Computed values

Calculations on RbCsAuBi (Ama2) with HSE06 hybrid DFT yield a V/N of 43.0 Å³ per atom.
Calculations on Ta3RuVN5 (tantalum ruthenium vanadium nitride) (P3m1) with PBEsol+DMFT yield a calculated band gap of 0.00 eV.
Calculations on SnZn2Mg2SiO8 (C2/m) with HSE12 yield an average electron effective mass of 0.32 m0.
In the lab, unstrained SiC (3-layer polytype, F-43m) shows a highest zone-centre phonon of 795 cm⁻¹ (Raman). With r2SCAN meta-GGA, we obtain for 6H-SiC (under biaxial strain of +0.5% in the (10-10) plane) (remark: without LO-TO splitting) a maximum zone-center phonon frequency (no LO-TO splitting) of 944 1/cm.
Calculations on LiGeAs (R3m) with PET-OMat-S (machine-learned potential) yield a V/N of 20.5 Å³ per atom.
Calculations on LiAgGa2S4 (lithium silver gallium sulfide) (I-42m) with HSE06 hybrid DFT yield a V/N of 20.7 Å³ per atom.
With r2SCAN meta-GGA, we obtain for YTiN2 (yttrium titanium nitride) (R-3m) (with the lattice vectors of YHfN2) a ⟨dNN⟩ of 2.300 Å and a ⟨dNN⟩ (Ti site, 6-fold coordination) of 2.251 Å.
With DFT-LDA, we obtain for Ti6Mn3Tl2In intermetallic (Cmmm) (remark: doubtful: it includes the strain energy of another functional's geometry) a mixing energy relative to Ti2MnIn and Ti2MnTl in the P4/mmm structure of -2.705 meV/atom.
Calculations on Bi2SnSe2Te2 (R3m) (under biaxial strain of -0.8% in the (0001) plane) with GFN1-xTB (tight binding) yield a softest optical mode frequency at q = 0 (negative if unstable) of 31.00 1/cm.
With PET-OMAD-S+D3(BJ) (machine-learned potential), we obtain for Mg4Hg2Te3S3 (P1) a V/N of 27.2 Å³ per atom.
With HSE06 hybrid DFT, we obtain for ScGaAl intermetallic (Pmma) an electronic density of states near the Fermi level (within about 0.2 eV) of 0.311 states/eV per atom.
With HISS+SOC, we obtain for TaAu5 intermetallic (C2/m) (at a pressure of 12 GPa) a calculated band gap of 0.00 eV.
Calculations on Si4C3Ge (P-43m) with WC yield an electronic density of states near the Fermi level (within about 0.2 eV) of 0.146 states/eV per atom.
With r2SCAN meta-GGA, we obtain for CsCaP (cesium calcium phosphide) (P4/nmm) a V/N of 34.9 Å³ per atom.
Calculations on Sc2AlTl intermetallic (Fm-3m) with MS2 yield a V/N of 21.2 Å³ per atom.
Calculations on VCa2AsO7 (Cm) with HSE06+BSE yield a binding energy Eb of the lowest-energy direct exciton of 2.538 eV, an energy of the first bright exciton of 3.456 eV and a refractive index at λ = 589 nm from the Bethe–Salpeter equation of 1.873.
Calculations on NbTi3CN3 (Pmm2) (with the lattice vectors of Ti3VCN3) with AM05 yield an electronic density of states near the Fermi level (within about 0.2 eV) of 0.361 states/eV per atom.
Calculations on Mg2SeTe (P3m1) (at a pressure of 6 GPa) with r2SCAN meta-GGA yield a V/N of 26.6 Å³ per atom.
Experiment gives unstrained PtTe (R-3m) a band gap of 0 eV (a metal, no gap). With r2SCAN+D3(BJ), we obtain for PtTe (R-3m) (+2.4% uniaxial strain along [1-100], other dimensions held) a calculated band gap of 0.00 eV.
Calculations on RbTlO2 (rubidium thallium oxide) (R-3m) (with the lattice vectors of RbLaO2) with DFT (PBEsol) yield a ⟨dNN⟩ of 2.569 Å and a ⟨dNN⟩ (Tl site, 6-fold coordination) of 2.427 Å.
With DFT (PBEsol), we obtain for Sr6Sb2AsBr3 (C2/m) an E_form of -1.56 eV per atom.
When unstrained GeTe (rhombohedral, R3m) is measured, the highest zone-centre phonon is 140 cm⁻¹ (A1 mode, Raman). With DFT-LDA, we obtain for rhombohedral GeTe (+1% [1-100] uniaxial strain, lateral dimensions fixed) (remark: without LO-TO splitting) a maximum zone-center phonon frequency (no LO-TO splitting) of 135 1/cm.
As measured, unstrained Ni3Nb (Pmmn) has a volume of 12.44 Å³/atom (diffraction). Calculations on delta-Ni3Nb (under biaxial strain of -0.8% in the (010) plane) with r2SCAN meta-GGA yield a V/N of 11.9 Å³ per atom.
With r2SCAN meta-GGA, we obtain for RuB2 (ruthenium boride) (Pmmn) (+1% (100) biaxial strain, out-of-plane dimension fixed) an electronic density of states near the Fermi level (within about 0.2 eV) of 0.188 states/eV per atom, an elastic strain energy of 4.270 meV/atom and a direction-averaged in-plane stress σip (positive for tension) of 7.493 GPa.
Calculations on Y2W2S9 (yttrium tungsten sulfide) (P-1) with r2SCAN meta-GGA (remark: doubtful: it includes the strain energy of another functional's geometry) yield an E_form of -1.08 eV per atom.
Calculations on Ga5PAs3Sb (R3m) with DFT (PBEsol) yield a softest optical mode frequency at q = 0 (negative if unstable) of 37.66 1/cm.
Calculations on CsLiCdSe2 (cesium lithium cadmium selenide) (I-4m2) with HSE06 hybrid DFT yield a calculated band gap of 2.64 eV.
With DFT (PBEsol), we obtain for NaGe2H3O5 (P1) (remark: without LO-TO splitting) a maximum zone-center phonon frequency (no LO-TO splitting) of 3552 1/cm.
With DFT (PBEsol), we obtain for TaNi5 intermetallic (F-43m) (uniaxial [111] strain of +1.2%) an electronic density of states near the Fermi level (within about 0.2 eV) of 0.749 states/eV per atom, an elastic strain energy of 1.664 meV/atom and a uniaxial stress (tension positive) of 3.853 GPa.
Calculations on Sr5Sb2OTe (P4/mmm) (on the lattice of Ba5Sb2OTe) with DFT (PBEsol) yield a softest optical mode frequency at q = 0 (negative if unstable) of -62.13 1/cm.
Calculations on In2AlGaSe4 (indium aluminum gallium selenide) (I-42m) with r2SCAN+SOC yield an electronic density of states near the Fermi level (within about 0.2 eV) of 0.078 states/eV per atom.
With DFT (PBEsol), we obtain for MgCN2 (R-3m) (at a pressure of 8 GPa) (remark: without LO-TO splitting) a maximum zone-center phonon frequency (no LO-TO splitting) of 2205 1/cm.